{"formula": "HfNbS4", "case": "two-dimensional crystal, ε_biax = -1% in plane", "xc": "WC", "theoretical band gap [eV]": 0.00}
{"formula": "antifluorite potassium hexachlorostannate", "xc": "r2SCAN", "theoretical band gap [eV]": 2.93}
{"formula": "cubic strontium titanate", "case": "Pm-3m starting model", "xc": "r2SCAN", "theoretical band gap [eV]": 2.37, "experiment": "band gap = 3.2 eV (cubic perovskite)"}
{"formula": "Mg2PCl", "sg": "R3m", "case": "(0001) in-plane biaxial strain of +2.4%, no out-of-plane cell relaxation", "xc": "HSE06@PBE", "theoretical band gap [eV]": 1.04}
{"formula": "Cd2PCl", "case": "two-dimensional crystal, +2.4% in-plane uniaxial strain perpendicular to the shortest lattice vector", "xc": "WC", "theoretical band gap [eV]": 0.00}
{"formula": "monoclinic Cr3Te4", "case": "ferromagnetic (010) sheets with alternating magnetization", "xc": "HSE06", "theoretical band gap [eV]": 0.00}
{"formula": "HgZnSeTe", "sg": "R3m", "case": "-1% biaxial strain in the (10-10) plane", "xc": "r2SCAN", "remark": "doubtful: the gap is so narrow that the bands may be crossed or inverted", "theoretical band gap [eV]": 0.09}
{"formula": "orthorhombic perovskite barium titanate", "xc": "GW (G₀W₀@PBEsol)", "theoretical band gap [eV]": 4.10, "experiment": "BaTiO3 (tetragonal, P4mm): band gap = 3.3 eV"}
{"formula": "BaCaTi2O6", "sg": "Fm-3m", "xc": "PBE", "theoretical band gap [eV]": 1.86}
{"formula": "ordered Mo0.5W0.5S2", "case": "two-dimensional crystal, +4.5% in-plane uniaxial strain perpendicular to the shortest lattice vector", "xc": "GFN1-xTB (tight binding)", "theoretical band gap [eV]": 1.33}
{"formula": "ordered InP0.5As0.5", "sg": "Pmn2_1", "case": "+1.5% [010]/[001] shear strain", "xc": "PBEsol", "remark": "doubtful: the gap is so narrow that the bands may be crossed or inverted", "theoretical band gap [eV]": 0.08}
{"formula": "Au2In3Sb", "sg": "R3m", "case": "-2.25% (0001) biaxial strain", "xc": "SCAN", "theoretical band gap [eV]": 0.00}
{"formula": "CuAu-ordered Ga0.5Al0.5N", "xc": "rSCAN", "theoretical band gap [eV]": 3.49}
{"formula": "NaLiTaNbO6", "sg": "R3", "xc": "vdW-DF-cx", "theoretical band gap [eV]": 3.02}
{"formula": "In3GaTe4", "sg": "P3m1", "case": "+2% biaxial strain in the (0001) plane", "xc": "r2SCAN", "theoretical band gap [eV]": 0.16}
{"formula": "Na2TaNbO6", "sg": "P4/mmm", "case": "(001) in-plane biaxial strain of -3%, no out-of-plane cell relaxation", "xc": "r2SCAN", "theoretical band gap [eV]": 2.21}
{"formula": "ordered Hf0.5Zr0.5O2", "sg": "P-4m2", "case": "(001) in-plane biaxial strain of +4.5%, no out-of-plane cell relaxation", "xc": "HSE06@PBE", "theoretical band gap [eV]": 5.52}
{"formula": "ordered Zr0.5Ti0.5O2", "sg": "P2_1", "xc": "GW (G₀W₀@PBE)", "theoretical band gap [eV]": 4.05, "experiment": "Zr0.5Ti0.5O2 (alloy, Pbcn): band gap = 3.65 eV (diffuse reflectance at room temperature)"}
{"formula": "Hf4S3Te3Se2", "case": "two-dimensional crystal", "xc": "WC", "theoretical band gap [eV]": 0.00}
{"formula": "HgZnS2", "sg": "P3m1", "xc": "GW (G₀W₀@PBE)", "theoretical band gap [eV]": 0.91}
{"formula": "Ge2SbAsTe5", "sg": "P3m1", "xc": "GLLB-SC", "theoretical band gap [eV]": 0.32}
{"formula": "Li2Cu2NCl", "sg": "Immm", "case": "(010) in-plane biaxial strain of +1.5%, no out-of-plane cell relaxation", "xc": "r2SCAN", "theoretical band gap [eV]": 2.05}
{"formula": "α-cadmium sulfate", "sg": "Pmn2_1", "case": "+3% (001) biaxial strain", "xc": "PBE0@PBE", "theoretical band gap [eV]": 5.42}
{"formula": "HfSi4C4Sn", "sg": "R3m", "xc": "LAK", "theoretical band gap [eV]": 0.00}
{"formula": "Nb2MoN3", "sg": "P-6m2", "xc": "WC", "theoretical band gap [eV]": 0.00}
{"formula": "CaTiO2S", "sg": "P4/mmm", "xc": "HSE06", "theoretical band gap [eV]": 2.17}
{"formula": "ZrO2", "sg": "P42/nmc", "case": "-0.75% uniaxial strain along [110]", "xc": "HSE06@PBE", "theoretical band gap [eV]": 6.10, "experiment": "unstrained ZrO2 (tetragonal, P42/nmc): band gap = 5.8 eV"}
{"formula": "In2GeSiO7", "sg": "Cm", "case": "+3.6% biaxial strain in the (001) plane, other dimensions held", "xc": "HSE06@PBE", "theoretical band gap [eV]": 3.58}
{"formula": "YSc3In2N6", "sg": "Cm", "case": "uniaxially strained by -1.5% along [100]", "xc": "WC", "theoretical band gap [eV]": 0.90}
{"formula": "MgCdCl4", "case": "sheet", "xc": "PBE", "theoretical band gap [eV]": 4.17}
{"formula": "PtSe2", "case": "sheet, +2.4% uniaxial strain in its plane, at right angles to a shortest lattice vector", "xc": "HSE06", "theoretical band gap [eV]": 1.88}
{"formula": "Ta6AsP5", "sg": "P-62m", "xc": "PBE", "theoretical band gap [eV]": 0.00}